DFT results

HSE06 predicts that RuPt2Ni2Ga5 [P4mm] has a calculated band gap of 0.00 eV. HSE06 gives In₄ZnP₄Se [R3m] (constrained to the ZnIn₄P₄S lattice) a calculated band gap of 1.49 eV. PBEsol predicts that As₂S₃ (arsenic trisulfide) [R-3c] (remark: doubtful: the gap is so narrow that the bands may be crossed or inverted) has a calculated band gap of 0.02 eV. In experiments on As2S3 (amorphous), the optical gap is 2.35 eV. PBEsol predicts that CuAu-ordered Ga₂PAs [P-4m2] (-2% equibiaxial strain in (001)) has a calculated band gap of 0.92 eV. When unstrained Ga2PAs (alloy, F-43m) is measured, the band gap is 2.0 eV (300 K). r2SCAN predicts that PuSi2 [I41/amd] (remark: not the ground state; doubtful: the cell isn't fully relaxed) has a calculated band gap of 0.00 eV. rSCAN predicts that L12 titanium trialuminide [Pm-3m] ((001)-plane biaxial strain: +1.5%, cell clamped out of plane) has a calculated band gap of 0.00 eV. As measured, unstrained TiAl3 (phase not stated) has a band gap of 0 eV (metallic, no gap). HSE06 predicts that B2 MnNi [Pm-3m] (-1% axial strain in the [001] direction) has a calculated band gap of 0.00 eV. As measured, unstrained MnNi (L1_0, P4/mmm) has a band gap of 0 eV (a metal, no gap). PBEsol+D3(BJ) gives wurtzite GaAs [P63mc] (+1.8% shear strain between [0001] and [1-100]) a calculated band gap of 0.62 eV. Measurements on unstrained GaAs (F-43m) find a band gap of 1.43 eV (bulk). PBEsol+DMFT predicts that TiLiAu [I4mm] (remark: not the ground state) has a calculated band gap of 0.00 eV. HSE06 gives Ca2ZnO2I2 [C2/m] a calculated band gap of 4.10 eV. vdW-DF-cx gives Ta₂La₄O₁₁ [P-1] a calculated band gap of 3.22 eV. r2SCAN predicts that Ru₂PtCoSi₅ [P3m1] (constrained to the CoPtNi₂Si₅ lattice) has a calculated band gap of 0.00 eV. PBE0 gives GaNaTe₂ [P-4m2] (-0.5% equibiaxial strain in (001)) a calculated band gap of 1.79 eV. GW (G0W0 from PBEsol) gives SnGeSe₂ [Pmn2₁] ([100] axis strained by +1%, remaining dimensions unchanged) a calculated band gap of 0.89 eV. HISS predicts that MnIr3 [Cmcm] has a calculated band gap of 0.00 eV. HISS predicts that Ba2MnS3 [Pnma] (remark: not the ground state) has a calculated band gap of 2.69 eV. HSE06 predicts that Al₅NbTi₆ [Cmmm] has a calculated band gap of 0.00 eV. HSE06 predicts that Fe₂YCaO₅ [P4/mmm] has a calculated band gap of 0.00 eV. PBEsol predicts that Au3Ni4 [C2/m] has a calculated band gap of 0.00 eV. PBEsol+DMFT predicts that CoPt3Ni2Si3 [Imm2] has a calculated band gap of 0.00 eV. PBEsol predicts that Pd₆CoFe [P4/mmm] (under 2.5 GPa) has a calculated band gap of 0.00 eV. OFR2 gives Al₄GaY₂Si [Amm2] (-0.75% equibiaxial strain in (001)) a calculated band gap of 0.00 eV. GAM predicts that In₄CdAl₃La₄Mg₄ [P-43m] has a calculated band gap of 0.00 eV. PBEsol predicts that Al₆OsReU₄ [P-3m1] (+4.5% axial strain in the [0001] direction) has a calculated band gap of 0.00 eV. r2SCAN predicts that SnGaInZnN₄ [Pm] has a calculated band gap of 0.00 eV. HSE06 predicts that Rb₂TeSeS₄ [P1] has a calculated band gap of 2.07 eV. HSE06 gives Nb4W5 [I4/mmm] (+1.2% uniaxial strain along [110]) a calculated band gap of 0.00 eV. vdW-DF2 predicts that TlAlPAs [Cm] (on the lattice of InAlPAs) has a calculated band gap of 0.21 eV. HSE06 gives SiGe₄ [R-3m] a calculated band gap of 1.01 eV. In the lab, Ge0.8Si0.2 (alloy, Fd-3m) shows a band gap of 0.86 eV (single crystal). HSE03 gives W₂Sc₂BC₂ [P1] (-0.8% equibiaxial strain in (001)) a calculated band gap of 0.00 eV. AM05 gives WTaGe₂Si₂ [C2/m] (under 2.5 GPa) a calculated band gap of 0.00 eV. vdW-DF-C09 predicts that GeMg3O4 [R-3m] has a calculated band gap of 1.79 eV.